First-principles data

crystal & symmetry & case & method & remark & result & observed \\
\hline
Ge & - & on the r2SCAN structure & G₀W₀@HSE06 & - & calculated least direct gap 0.99 eV & - \\
CdCl2-type NiCl2 & R-3m & - & BLYP & it relaxed far from the starting structure & lattice constant a 3.579 Å; lattice constant c 30.669 Å & a = 3.481, c = 17.3 Å (CdCl2 type, 298 K) \\
SrTa2O6 & Pnma & - & r2SCAN+rVV10 & - & lattice constant a 11.001 Å; lattice constant b 7.615 Å; lattice constant c 5.603 Å & a = 11.013, b = 7.632, c = 5.621 Å (diffraction, on the paper's own axes) \\
C15 RbBi2 & - & - & RPBE & - & lattice constant a 9.868 Å & a = 9.609 Å (C15) \\
C15 NbCr2 & - & - & r2SCAN-L & - & net magnetic moment 0.00 μB/atom & - \\
MgCu2-type TmPt2 & - & - & HSE06 & - & volume 18.2 Å³/atom & volume 17.97 Å³/atom (diffraction) \\
Sr2CuO2Br2 & I4/mmm & on the r2SCAN+rVV10 structure & r2SCAN+rVV10 with independent particles and HSE06's gap, at long wavelengths & - & refractive index 2.01; birefringence 0.227 & - \\
cubic perovskite KNiF3 & - & - & HSE06 & - & isotropic shear modulus 43.6 GPa; isotropic Young's modulus 111 GPa; isotropic Poisson's ratio 0.273; elastic constant C11 152 GPa; elastic constant C12 46.2 GPa; elastic constant C13 46.2 GPa & shear modulus 45.6 GPa (perovskite, 298 K, Hill average of measured single-crystal constants, ultrasonic pulse), Poisson's ratio 0.273 (perovskite, 298 K, Hill average of measured single-crystal constants, ultrasonic pulse) \\
Rb3Ti3O(PO4)3(P2O7) & Pca21 & - & HSE06 & - & calculated band gap 4.39 eV & band gap 3.54 eV (orthorhombic, UV-Vis diffuse reflectance) \\
Sr2YTaO6 & P21/c & - & revPBE+D3 & - & electronic permittivity 4.33 & - \\
Sr5Nb4O15 & P-3c1 & - & PBE0 & - & lattice constant a 5.654 Å; lattice constant c 22.979 Å & a = 5.655 Å (powder X-ray diffraction) \\
LaV2Al20 & Fd-3m & - & optB86b-vdW & - & lattice constant a 14.557 Å & a = 14.623 Å (293 K, diffraction) \\